Computed values

Al1 Pd4 U1 [F-43m]; HISS; volume: 17 Å³ per atom
MoB [I41/amd]; HSEsol; volume: 10 Å³ per atom [experiment: volume = 10.23 Å³/atom (diffraction)]
Cd5 Se7 Zn2 [R3m], +1% biaxial strain in the (0001) plane; GGA-PBEsol; volume: 27 Å³ per atom
lanthanum vanadium trioxide [C2/m]; MACE-MPA-0 (machine-learned potential); volume: 13 Å³ per atom [experiment: LaVO3 (Pnma): volume = 12.08 Å³/atom (diffraction)]